Calculated properties

Measurements on Cu3N (Pm-3m) find a smallest direct gap of 2.15 eV (film, deposited in pure N2 at 5.0 Pa, Tauc plot). At the CAM-B3LYP level, Cu3N in Pm-3m (-1.5% uniaxial strain along [111]) shows a calculated smallest direct gap of 4.385 eV, an energy relative to the unstrained cell of 0.633 meV/atom and a uniaxial stress, positive in tension of -0.948 GPa.
At the HSE06 hybrid DFT level, Ga2InB2P5 in Cm (remark: without LO-TO splitting) shows a highest zone-center phonon frequency of 689 cm-1.
At the HSE06 hybrid DFT level, RePt5 in Cmmm (remark: without LO-TO splitting) shows a highest zone-center phonon frequency of 195 cm-1.
According to HSE06 hybrid DFT, vacancy-ordered double perovskite Rb2SeBr6 in Fm-3m has a formation energy of -1.01 eV/atom.
Experimentally, CO2 (alpha-CO2 (cubic), Pa-3) has a highest zone-centre phonon of 2344 cm⁻¹ (film, 65 K, infrared transmission spectroscopy). At the DFT (PBEsol) level, carbon dioxide in C2 (-3% biaxial strain in the (001) plane, other dimensions held) (remark: without LO-TO splitting) shows a highest zone-center phonon frequency of 1348 cm-1.
According to DFT (PBEsol), KAgGa2S4 in I-42m has a formation energy of -0.66 eV/atom.
In experiments on HfPd (Cmcm), the formation enthalpy is -134.8 kJ/mol, or -0.6986 eV/atom (high-temperature mixing calorimetry at 1400 K). At the r2SCAN meta-GGA level, HfPd in P4/nmm shows a formation energy of -0.64 eV/atom.
At the PET-OMAD-S (machine-learned potential) level, In4AlAs5 in R3m shows a volume of 27.1 Å³/atom.
At the DFT (PBEsol) level, B3AlNSb3 in R3m shows a volume of 16.7 Å³/atom.
According to rev-vdW-DF2, Ag2CdGeSeSTe2 in Cm has a volume of 29.0 Å³/atom.
According to vdW-DF-cx, In3BP4 in R3m has a density of states within about 0.2 eV of the Fermi level of 0.037 states/eV per atom.
According to HSE06 hybrid DFT, Rb2AuCl in Fm-3m has a calculated smallest direct gap of 4.027 eV.
According to HSE06 hybrid DFT, CaYIr2Ga in Imm2 has a bulk modulus of 115 GPa.
According to DFT (PBEsol), CaLiAl in P-62m has a lowest optical phonon at the zone centre (negative if imaginary) of 63.51 cm⁻¹.
According to PET-OMat-S (machine-learned potential), KNaCd2BiAs in Imm2 has a formation energy of -0.30 eV/atom.
At the MACE-MPA-0 (machine-learned potential) level, ordered Al0.5In0.5GaS2Se in P1 (+2.4% uniaxial strain along [010]) shows a lowest optical phonon at the zone centre (negative if imaginary) of 35.48 cm⁻¹.